Calculated properties

compound, symmetry, observed, method, volume [Å³ per atom]
kesterite CZGeSe, -, Cu2ZnGeSe4 (I-42m): volume 21.73 Å³/atom (diffraction), SCAN, 22
ErAu2, "I4/mmm, no. 139", volume 19.94 Å³/atom (diffraction), SCAN, 20
Na2In2SiS6, "Cc, no. 9", "volume 24.43 Å³/atom (293 K, diffraction)", MS2, 25
LaPdBi, F-43m, -, vdW-DF2, 31
orthorhombic SiP, Cmc21, "volume 20.64 Å³/atom (293 K, diffraction)", "PET-OMATPES (a learned potential that was trained on r2SCAN), at its own relaxed structure and not DFT's", 22
Ba3Zr2S7, "P42/mnm, no. 136", "volume 26.32 Å³/atom (153 K, diffraction)", r²SCAN, 27
YSi2 (yttrium disilicide), "P6/mmm, no. 191", volume 17.53 Å³/atom (diffraction), GGA-PBE, 19
Ca4PrO(BO3)3 (PrCOB), "Cm, no. 8", "volume 13.05 Å³/atom (296 K, diffraction)", PBE0, 13
Heusler Ni2MnSn, "Fm-3m, no. 225", volume 13.85 Å³/atom (diffraction), revPBE, 14
Ag2WO4, Pnn2, -, HSE06+D3, 14
ReB4 (rhenium tetraboride), "P63/mmc, no. 194", -, "r2SCAN, at 300 K with vibrations", 8
Sc5Pb3, P63/mcm, volume 23.90 Å³/atom (diffraction), optB88-vdW, 24
Gd(NO3)(OH)2, "P21, no. 4", "volume 10.11 Å³/atom (296 K, diffraction)", GGA-PBE, 11
Cu2ZnSnS4 (copper zinc tin sulphide), "I-4, no. 82", "volume 20.02 Å³/atom (293 K, diffraction)", revPBE, 21
Ti2AlN, "P63/mmc, no. 194", -, GGA-PBE, 13
defect chalcopyrite cadmium indium telluride, "I-4, no. 82", volume 34.10 Å³/atom (diffraction), HSE, 36